Calculated properties

At the LAK level, tetragonal WTiGe2Si2 (space group P4mm, tetragonal) shows a N(E) within ~0.2 eV of EF of 0.307 states/eV per atom.

At the GGA-PBEsol level, HfZr3O8 (space group P-4m2) (+1% uniaxial strain along [110]) shows a ⟨ε⊥⟩ of -0.193 %.

At the HSE06@PBE level, MgZn2O3 (space group Cm) shows a calculated minimum vertical band gap of 3.389 eV. Experimentally, MgZn2O3 (alloy, P63mc) has a band gap of 3.99 eV (film, optical transmission).

At the MACE-MPA-0+D3(BJ) (machine-learned potential) level, monoclinic H4SnN2F2 (space group C2/m, monoclinic) ([001]–[010] shear strain: +2.25%) shows a strain energy per atom of -0.053 meV per atom and a shearing stress of -0.062 GPa.

At the GGA-PBE level, rutile (titanium(IV) oxide) (uniaxial strain ∥ [100]: +1%) shows a volume per atom of 10.7 Å^3/atom. Experimentally, unstrained TiO2 (P42/mnm) has a volume of 10.39 Å³/atom (diffraction).

According to Stillinger-Weber (force field), Cd3SSeTe (space group Cm) has a VRH shear modulus G of 27.58 GPa and an aggregate Young's modulus Y (VRH) of 69.93 GPa.

At the r²SCAN level, spinel Ge2SiN4 shows a calculated energy gap of 2.20 eV.

According to r²SCANh, MgScSe2I (space group I-4m2) has a calculated energy gap of 2.81 eV.

At the GGA-PBE level, monoclinic MnSbS2Br (space group C2/m, monoclinic) (magnetic moments reversed on every other (001) plane) shows a net spin moment of 0.00 μ_B/atom.

At the PBE+D3(BJ) level, Hg2AsCl (space group P3m1) (on the lattice of Cd2AsCl) (remark: doubtful) shows a mean magnitude of the group velocity on the Fermi surface of 3.825 10⁵ m/s.

According to revPBE, tetragonal RuIr (space group P4/mmm, tetragonal) ([001]–[110] shear strain: +1.5%) (remark: without LO-TO splitting) has a maximum zone-center phonon frequency (no LO-TO splitting) of 166 1/cm.

According to GGA-PBEsol, smithsonite (zinc(II) carbonate) (space group R-3c, rhombohedral) has a static k value of 9.9. As measured, it has a static permittivity of 9.58 (powder, coaxial line at 900 MHz).

According to r²SCAN, PbSnSTe (space group Pmm2) (+3% biaxial strain in the (001) plane) has a volume per atom of 32.5 Å^3/atom.

According to r²SCAN, triclinic Rb2K2Mn3O5 (space group P-1, triclinic) has a calculated k-mesh bandgap (can be wider than the actual bandgap, values under 0.1 eV given as 0) of 0.97 eV.

According to MACE-MPA-0 (machine-learned potential), perovskite YGaO3 has a VRH shear modulus G of 81.73 GPa, an aggregate Young's modulus Y (VRH) of 212.7 GPa, a ν (Hill average) of 0.301, a longitudinal wave speed cL in a polycrystal of 6.902 km s⁻¹, a transverse sound velocity vt of the polycrystalline aggregate of 3.682 km s⁻¹ and a Debye temperature from elastic constants of 544.4 K.

According to GGA-PBEsol, MgCdTe2 (space group I-42d) (remark: without LO-TO splitting) has a maximum zone-center phonon frequency (no LO-TO splitting) of 256 1/cm.

At the revPBE level, orthorhombic ordered SnS0.5Se0.5 (space group Pmm2, orthorhombic) shows a formation energy per atom of -0.43 eV atom⁻¹.

According to GGA-PBE, monoclinic FeNbTe4 (space group P2/m, monoclinic) has a N(E) within ~0.2 eV of EF of 0.533 states/eV per atom, a near-EF spin polarization of -31.92 % and a largest on-site spin moment of 0.951 μB.

At the SevenNet-l3i5 (machine-learned potential) level, tetragonal ordered Ba0.5Sr0.5TaO3 (space group P4/mmm, tetragonal) shows a lowest zone-center optical phonon frequency (negative if imaginary) of 60.79 1/cm.

According to GGA-PBEsol, monoclinic HfTi2Ni2Si3 (space group Pm, monoclinic) ((001) biaxial strain, ε∥ = +3%, ε⊥ = 0) has a calculated energy gap of 0.00 eV.

According to GGA-PBE, hexagonal NiIn3 (space group P63/mmc, hexagonal) (remark: doubtful: it includes the strain energy of another functional's geometry) has a ΔE relative to Immm of 154.0 meV per atom.

At the PBE+D3 level, rhombohedral CdInAlO4 (space group R3m, rhombohedral) (remark: doubtful: the differences between the cells may be largely numerical noise or rounding) shows a me* of 0.21 m_e.

According to GGA-PBEsol, rhombohedral indium gallium zinc oxide (space group R3m, rhombohedral) has a lattice parameter a of 3.318 Å, a unit cell dimension c of 25.80 Å, a theoretical density of 6.359 g/cm^3 and a mean NN distance of 1.985 Å. Measurements on InGaZnO4 (amorphous) find a density of 5.9 g/cm³ (film, X-ray reflectivity).

According to PET-OMAD-S+D3(BJ) (machine-learned potential), monoclinic ordered Sc0.625In0.25Ga0.125N (space group Cm, monoclinic) (uniaxial strain ∥ [100]: +0.75%) has a strain energy per atom of 0.673 meV per atom and a uniaxial stress (+ tensile, − compressive) of 2.613 GPa.